First-principles data

[DFT (r2SCAN)] CaLaAlO4 (I4mm), biaxial ε∥ = +1%, (110) plane: calculated E_gap = 3.45 eV
[PBE+D3(BJ)] LuNbP2I2 (Pm), biaxial ε∥ = +4.5%, (100) plane: calculated E_gap = 0.99 eV
[DFT-PBEsol] ThCr2Si2-type LaPd2As2, biaxial ε∥ = +4.5%, (001) plane: calculated E_gap = 0.00 eV [experiment: unstrained LaPd2As2 (ThCr2Si2 type, collapsed tetragonal, I4/mmm): band gap = 0 eV (a metal, no gap)]
[DFT-PBE] GaAl2N2P (P21): calculated E_gap = 2.58 eV
[GLLB-SC] KBiCl4, freestanding sheet: calculated E_gap = 4.86 eV
[GLLB-SC] argutite (germanium(IV) oxide), uniaxially strained by -4.5% along [001], zero transverse strain: calculated E_gap = 4.17 eV [experiment: unstrained GeO2 (rutile, P42/mnm): band gap = 4.68 eV]
[HSE06@PBE] KAuS5 (Ibam): calculated E_gap = 2.58 eV
[r²SCAN+D3(BJ)] ordered In0.75Ga0.25Se, freestanding sheet: calculated E_gap = 1.77 eV
[DFT-PBEsol] TiTaRuAl (Pmmm): calculated E_gap = 0.00 eV
[PBE0@PBE] ordered W0.25Mo0.75S2 (Pmm2): calculated E_gap = 1.92 eV
[HSE06@PBE] sodium bismuth disulfide (NaBiS2) (R-3m): calculated E_gap = 2.13 eV [experiment: NaBiS2 (alloy, Fm-3m): band gap = 1.4 eV (nanostructure, optical absorption)]
[DFT-PBE] FeAl2O4 (Fd-3m), -1% uniaxial strain along [110]: calculated E_gap = 0.00 eV
[HSE06@PBE] Cd3Se2Te (Cmc21), -1.2% [100] uniaxial strain: calculated E_gap = 1.43 eV
[WC] V3Mn3Sn2 (P-6m2): calculated E_gap = 0.00 eV
[vdW-DF] WMo3S3Se5 (P3m1), biaxial ε∥ = -3%, (0001) plane: calculated E_gap = 0.82 eV
[DFT-PBE] KNbF3 (Pm-3m), pressure: 12 GPa: calculated E_gap = 0.00 eV
[optB86b-vdW] tetragonal perovskite lead(II) titanate: calculated E_gap = 1.94 eV
[HSE06@PBE] germanium(II) fluoride (GeF2) (Fm-3m): calculated E_gap = 5.13 eV
[DFT (LDA)] SnNiPF (P4/mmm), pressure: 8 GPa: calculated E_gap = 0.00 eV
[LDA (VWN)] gamma′-NbCo3: calculated E_gap = 0.00 eV
[GW (G0W0 from LDA)] w-boron nitride (P63mc), biaxial ε∥ = -1%, (11-20) plane: calculated E_gap = 7.02 eV [experiment: unstrained BN (hexagonal, P63/mmc): band gap = 5.9 eV (direct)]
[DFT-PBE] ZnSiPAs (P3m1): calculated E_gap = 0.00 eV
[HSE06@PBE] Al5InTe3Se3, freestanding sheet, +4% equibiaxial in-plane strain: calculated E_gap = 1.82 eV
[r²SCAN+SOC] AgTlSe (Pnma): calculated E_gap = 0.74 eV